- monoclinic Na2Zn3Se4O12 (C2/c): revTPSS volume 14.5 Å³/atom; vs experiment: volume = 14.16 Å³/atom (293 K, diffraction)
- uvarovite (Cr2Ca3Si3O12): MS2 volume 10.8 Å³/atom; vs experiment: volume = 10.79 Å³/atom (diffraction)